Calculated properties

## BaCaZnS3 [Pnma]
HSE06 results
volume per atom: 25.1 Å^3/atom

## OsSn [P213]
r2SCAN results
volume per atom: 17.4 Å^3/atom

## Zr3GeO8 [I-42m]
r²SCAN+rVV10 results
volume per atom: 10.9 Å^3/atom
experiment: volume 10.91 Å³/atom (diffraction)

## K3OCl [Pnma]
r²SCAN+rVV10 results
volume per atom: 26.1 Å^3/atom

## scheelite-type NaCeMo2O8 [I-4]
r2SCAN results
volume per atom: 13.6 Å^3/atom

## α-Zn3(PO4)2
HSE06 results
volume per atom: 13.4 Å^3/atom
experiment: volume 12.80 Å³/atom (diffraction)

## Cu24RhTi3Mo4Se32 [I-42m]
r2SCAN results
volume per atom: 22.1 Å^3/atom

## monoclinic Cu6Sn5
LDA results
volume per atom: 16.8 Å^3/atom
experiment: volume 17.78 Å³/atom (diffraction)